Simulation summary

Q: What does PBEsol give for TaRh5 (P-62m, hexagonal)?
A: The cell volume per atom is 14.1 A^3/atom.

Q: What does GFN1-xTB (tight binding) give for Sn2Ge4SiC (Fmm2, orthorhombic) (+2.4% strain applied along the [001] axis)?
A: The cell volume per atom is 22.2 A^3/atom.

Q: What does r²SCAN+SOC give for Pb3SnS2Se2 (Cmmm)?
A: The cell volume per atom is 27.4 A^3/atom.

Q: What does LDA give for Ta2GaC MAX phase (P63/mmc)?
A: The cell volume per atom is 13.7 A^3/atom.

Measurements on Sn2S3 (Pnma) find a volume of 23.28 Å³/atom (diffraction).
Q: What does rVV10 give for Sn2S3 (C2/m, monoclinic)?
A: The cell volume per atom is 25.3 A^3/atom.

Task: estimate the PET-OMAD-S (machine-learned potential) result for SrZrPt2Zn2 (P-3m1, trigonal).
Answer: cell volume per atom 20.1 A^3/atom

Q: What does r²SCAN+D3(BJ) give for InAl3AsSb3 (Cm)?
A: The cell volume per atom is 28.5 A^3/atom.

Q: What does rMS-RPBEl give for ZrPtPdIn (F-43m, cubic)?
A: The cell volume per atom is 17.9 A^3/atom.

Q: What does PBEsol give for RbScZnBr6 (P312, trigonal)?
A: The cell volume per atom is 33.7 A^3/atom.

Q: What does PBEsol give for ZnTiO3 (Pnma)?
A: The cell volume per atom is 9.8 A^3/atom.

Task: estimate the LDA result for RuCu2Al (F-43m, cubic).
Answer: cell volume per atom 12.1 A^3/atom

Q: What does MACE-MPA-0 (machine-learned potential) give for YNi2B2 (C2/c, monoclinic)?
A: The cell volume per atom is 12.1 A^3/atom.

Q: What does r²SCAN give for LuRu2 (Fd-3m)?
A: The cell volume per atom is 17.0 A^3/atom.

Task: estimate the PBEsol result for Ta3Mo3Pt2 (R32, rhombohedral).
Answer: cell volume per atom 16.1 A^3/atom

Task: estimate the WC result for ReFeCo (P3m1, trigonal).
Answer: cell volume per atom 12.2 A^3/atom

Task: estimate the SevenNet-0 (machine-learned potential) result for KIrTe2 (P-3m1, trigonal).
Answer: cell volume per atom 29.3 A^3/atom

Q: What does r²SCAN give for In2Al3As3Bi2 (Imm2, orthorhombic)?
A: The cell volume per atom is 28.5 A^3/atom.

Task: estimate the PET-MAD-S 1.6 (machine-learned potential) result for RuIr2Si2 (P-3m1).
Answer: cell volume per atom 14.0 A^3/atom

Q: What does PET-OMat-S (machine-learned potential) give for Al4GaNPAs3 (Cm)?
A: The cell volume per atom is 20.0 A^3/atom.

Task: estimate the LAK result for L12 Ni3Pd (Pm-3m, cubic).
Answer: cell volume per atom 12.6 A^3/atom

Task: estimate the LDA+U result for YCuOS (P4/nmm, tetragonal).
Answer: cell volume per atom 14.3 A^3/atom

Q: What does HSE06 give for Cu10InSn (C2/m) (-2.4% biaxial strain in the (010) plane)?
A: The cell volume per atom is 13.4 A^3/atom.

Task: estimate the r²SCAN result for FePd7 (Fm-3m, cubic).
Answer: cell volume per atom 14.7 A^3/atom

Task: estimate the HSE06 result for ordered Sc0.5In0.5N (P4mm, tetragonal).
Answer: cell volume per atom 11.9 A^3/atom

Task: estimate the PET-MAD-S 1.6 (machine-learned potential) result for PtAu3Al8 (Pm-3m).
Answer: cell volume per atom 18.0 A^3/atom

Task: estimate the SCAN+rVV10 result for ordered HfSn0.5Ge0.5O4 (C222, orthorhombic).
Answer: cell volume per atom 12.8 A^3/atom

Q: What does BEEF-vdW give for BaNiPF (P4/nmm, tetragonal) (biaxial ε_∥ = -0.8%, (001) plane)?
A: The cell volume per atom is 19.2 A^3/atom.

Q: What does PET-OMAD-S (machine-learned potential) give for Mo2Si2C (P63/mmc, hexagonal)?
A: The cell volume per atom is 13.4 A^3/atom.

Q: What does PET-OMat-S (machine-learned potential) give for LaAlS2 (Pmn21, orthorhombic)?
A: The cell volume per atom is 21.8 A^3/atom.

Q: What does SevenNet-l3i5+D3(BJ) (machine-learned potential) give for SeAs2O6F2 (P-3, trigonal)?
A: The cell volume per atom is 14.7 A^3/atom.

Task: estimate the r²SCAN-L result for LaAu2Zn2 (I4/mmm, tetragonal).
Answer: cell volume per atom 21.1 A^3/atom

Q: What does AM05 give for W2Mo (Cmmm, orthorhombic)?
A: The cell volume per atom is 15.4 A^3/atom.